When Ag8Zr in I4/mmm is calculated with DFT-HSE06 (remark: without LO-TO splitting), the highest zone-center phonon is 165 cm⁻¹.

When Y4N2STe2 in C2/m (-0.8% uniaxial strain along [001]) is calculated with DFT-r2SCAN, the volume is 24.2 Å³ per atom.

When W₂Co₃Ag₃ in Amm2 is calculated with DFT-r2SCAN, the longest distance from Ag to its first shell of neighbours is 2.962 Å.

When In₃GaSb₄ in P4/mmm is calculated with DFT-PBEsol, the volume is 26.5 Å³ per atom.

We ran optB86b-vdW on TiNiSi₂ in Pmn2₁ and found that its density of states within about 0.2 eV of the Fermi level is 0.381 states/eV per atom.

We ran DFT-r2SCAN on V6MnCo in Cmmm (at 5 GPa) and found that its density of states within about 0.4 eV of the Fermi level is 0.816 states/eV per atom.

When Cs2CAs2 in I4/mmm is calculated with DFT-PBEsol (remark: doubtful), the volume is 51.8 Å³ per atom.

We ran DFT (LDA) on CoNiGeSi₃ in R3m and found that its density of states within about 0.2 eV of the Fermi level is 0.194 states/eV per atom.

When Pt₂NiAl₃ in I-42d is calculated with DFT-r2SCAN, the formation energy is -0.71 eV per atom.

We ran DFT-PBEsol on K₂HgSiSe₄ in I-42m and found that its static dielectric constant is 10.9.

We ran DFT-HSE06 on rock-salt GaN in Fm-3m (-0.75% biaxial strain in the (110) plane) and found that its volume is 9.2 Å³ per atom. When unstrained GaN (P63mc) is measured, the volume is 11.52 Å³/atom (diffraction).

We ran r2SCAN+rVV10 on CuMoSe3Te in Pm and found that its density of states within about 0.2 eV of the Fermi level is 0.604 states/eV per atom.

We ran DFT-r2SCAN on MnHgF2 in C2/m (+3% biaxial strain in the (001) plane, other dimensions held) and found that its largest spin moment on one atom is 4.618 μB.

When YTiCl₆ in Fm-3m is calculated with SCAN+rVV10, the magnetic moment is 0.12 μB per atom.

We ran PET-OMat-S (machine-learned potential) on Cs₂RbKCd₄P₄ in C2/m and found that its volume is 31.9 Å³ per atom.

We ran GW (G0W0@r2SCAN) on C₁₂H₁₄Cl₂N₂O₈ in P-1 (P = 3 GPa) and found that its computed smallest direct gap is 6.104 eV.

We ran DFT (LDA) on ZrSiO₄ in I4₁/amd and found that its computed smallest direct gap is 4.867 eV.

We ran DFT-HSE06 on Sc₃SnN₂ in P6₃/mmc and found that its volume is 14.9 Å³ per atom.

When NaScSn₂O₆ in P4/mmm is calculated with SevenNet-l3i5+D3(BJ) (machine-learned potential), the lowest optical phonon at the zone centre (negative if imaginary) is -262.9 cm⁻¹.

We ran LDA+SOC on PtCuF4 in Immm and found that its magnetic moment is 0.06 μB per atom.

When InGaAl₈As₄P₆ in Pm is calculated with GW (G0W0@PBEsol), the computed smallest direct gap is 1.890 eV.

When CaSn₂Zn₃O₆ in P4mm is calculated with rev-vdW-DF2, the volume is 16.2 Å³ per atom.

We ran AM05 on Sc3Ni4Zn2 in C2/m (remark: doubtful: it includes the strain energy of another functional's geometry) and found that its formation energy is -0.40 eV per atom.

When Mg₄CuSe₅ in Immm is calculated with DFT-HSE06, the density of states within about 0.2 eV of the Fermi level is 0.147 states/eV per atom.

When Ni₃FePt₄ in P4/mmm is calculated with PET-OMat-S (machine-learned potential), the elastic constant C44 is 107.0 GPa, the Poisson's ratio (Hill average) is 0.297, the longitudinal speed of sound in a polycrystal is 4.332 km/s, the transverse speed of sound in a polycrystal is 2.327 km/s and the elastic Debye temperature is 325.0 K.

When TiMn₂S₆ in C2/m (P = 1 GPa) is calculated with r2SCAN+rVV10, the volume is 18.4 Å³ per atom.

When In5Ga3Te8 in Pm (+1.5% biaxial strain in the (001) plane, other dimensions held) is calculated with DFT-HSE06, the computed band gap is 0.00 eV.

When Hg₃Mn₃Se₂Te₄ in P3m1 is calculated with DFT-r2SCAN (remark: doubtful: it includes the strain energy of another functional's geometry), the formation energy is -0.39 eV per atom.

When Hf₂NiRh in P4/mmm is calculated with DFT-r2SCAN, the density is 13.12 g/cm³, the mean distance to the nearest neighbour is 2.757 Å, the lattice constant a is 3.194 Å, the lattice constant c is 6.433 Å and the mean distance from the Ni site to its 8 nearest neighbours is 2.741 Å.

When ZrAs₂O₆F₂ in P-3m1 (+2.4% [0001] uniaxial strain, lateral dimensions fixed) is calculated with HSE06+D3, the computed band gap is 5.88 eV.

We ran DFT-PBEsol on Cs₂NaIrO₆ in Fm-3m and found that its lowest optical phonon at the zone centre (negative if imaginary) is 80.20 cm⁻¹.

When Mn₄Pt₂CuAu in C222 is calculated with PBEsol+DMFT, the largest lasting moment of a d shell in the paramagnet is 3.837 μB and the largest instantaneous moment of a d shell is 3.943 μB.